DFT results

crystal	space group	case	method	compression modulus [GPa]	measured
A15 Mo3Ga	Pm-3n	-	DFT-PBE	229	-
orthorhombic CsCuZrSe3	Cmcm	-	DFT-r2SCAN	37	-
hexagonal ruthenium monoboride	P6_3/mmc	-	DFT-r2SCAN	321	RuB (P-6m2): bulk modulus 261 GPa (powder)
tetragonal CuZn2GaS4	I-4	-	DFT-r2SCAN	82	-
orthorhombic SrCaSn	Pnma	-	DFT-r2SCAN	32	-
cubic GdRh3C	Pm-3m	-	DFT-r2SCAN	210	-
cubic V3Mn4Sb	Im-3m	-	DFT-r2SCAN	98	-
Ni2BeAl	Fm-3m	-	DFT-r2SCAN	182	-
monoclinic strontium metaborate	C2/c	-	DFT-r2SCAN	75	-
hexagonal LaIrPb	P-62m	-	DFT-r2SCAN	103	-
tetragonal Tl2MgSnTe4	I-42m	-	r2SCAN+rVV10	26	-
orthorhombic TbNiPtGe	Pna2_1	-	DFT-PBE	127	-
Li2SiP2	I-42d	-	DFT-r2SCAN	48	-
cubic cadmium selenide	Fm-3m	-	r2SCAN+rVV10	74	bulk modulus 74 GPa (6-coordinate, high-pressure phase)
cubic KNa2Sb	Fm-3m	-	DFT-r2SCAN	21	-
K2NiF4	I4/mmm	-	r2SCAN+rVV10	59	bulk modulus 56.3 GPa (powder, 300 K, Murnaghan fit, X-ray diffraction)
hexagonal ScWRe2B2	P-62m	non-spin-polarized	DFT-r2SCAN	286	-
PdGeSe	F-43m	-	r2SCAN+rVV10	104	-
V3CP	Cmcm	-	DFT-r2SCAN	238	-
orthorhombic Rb2Pt3Te4	Fmmm	-	r2SCAN+rVV10	24	-
trigonal magnesium pyrovanadate	P-31m	-	DFT-r2SCAN	95	-
trigonal TlSbO3	P-31c	-	r2SCAN+rVV10	44	-
triclinic Al2Si2O7	P-1	-	DFT-r2SCAN	154	-
V2OCl2	Fddd	-	r2SCAN+U	67	-